Simulation summary

r²SCAN run on BeKPO4 [P31c, no. 159] finished: net magnetization = 0.00 μB/atom
r2SCAN+rVV10 run on Pb2GeCl6 [P31m, no. 157] finished: calculated density = 5.14 g/cc, atomization energy per atom = 3.28 eV per atom
HSE run on Rb2AgIrBr6 [P-3m1] finished: theoretical Eg (direct) = 2.81 eV
GGA-PBE run on scheelite-type TcKO4 finished: formation enthalpy = -1.76 eV per atom; vs measured: formation enthalpy = -1035.1 kJ/mol (298 K)
r2SCAN+U run on MnCuCs2F6 [I4/mmm, no. 139] finished: calculated density = 5.03 g/cc
GGA-PBE run on NaReO4 [P-1] finished: cell volume per atom = 24.7 Å^3/atom
GGA-PBE run on Mo2AlCsO8 [P-3m1, no. 164] finished: cell volume per atom = 19.2 Å^3/atom; vs measured: volume = 17.87 Å³/atom (diffraction)
HSE run on IrTeBr [P21/m] finished: theoretical Eg (direct) = 1.62 eV
r²SCAN run on TcSc2PtO6 [Cmmm, no. 65] finished: formation enthalpy = -2.25 eV per atom
r²SCAN run on Ni4Y5Ca3Si8 [Pm, no. 6] finished: calculated density = 4.44 g/cc, atomization energy per atom = 4.91 eV per atom, N(EF) = 0.32 per eV per atom
r2SCAN+rVV10 run on MnTl2O4 [P-3m1, no. 164] finished: calculated density = 7.94 g/cc, formation energy with respect to competing phases = 143 meV/atom, atomization energy per atom = 4.01 eV per atom
GGA-PBE run on tetragonal WO3 [P4/ncc, no. 130] finished: formation enthalpy = -2.16 eV per atom; vs measured: WO3 (P21/c): formation enthalpy = -842.9 kJ/mol